Bi2Te2Se in P2_1/m | HSE06 | calculated minimum direct band gap 0.917 eV [measured: Bi2Te2Se (tetradymite, rhombohedral, R-3m): band gap = 0.26 eV (powder, 300 K, diffuse reflectance FT-IR)]
Zr2Ru3In in P4/mmm, point defect C_i^0, 24-atom supercell | r²SCAN | N(E) within ~0.4 eV of EF 0.346 states/eV per atom
Y8C3NSe4 in R-3m, point defect Te_Se (site 1 of 2), 1 of 8 replaced | LDA (remark: doubtful: it includes the strain energy of another functional's geometry) | energy of substitution 1.57 eV
(010) Hf3P surface in Cmcm, 15.4 Å thin film | PBEsol | surface energy 2.07 J/m²
Li2Al2SeTe3 in C2 | PBEsol | lattice parameter a 12.88 Å | lattice parameter b 6.294 Å | length of lattice vector c 6.180 Å | density ρ 3.951 g/cc | mean nearest-neighbour distance 2.526 Å | ∠(a, c) of the conventional cell 117.3 degrees
SrPt2GaGe in P4/nmm | r²SCAN | lattice parameter a 4.359 Å | length of lattice vector c 10.38 Å
Zr3S2Se4, point defect V_Se^0 (site 2 of 2) in a sheet, 27-atom supercell | GFN1-xTB (tight binding) | calculated largest spacing between adjacent energy levels near the Fermi level 1.009 eV | calculated energy of the lowest unoccupied state relative to the highest occupied state 0.000 eV
La4PtZn3 in P4/mmm, point defect V_Pt^0, 32-atom supercell | rev-vdW-DF2 | N(E) within ~0.4 eV of EF 0.939 states/eV per atom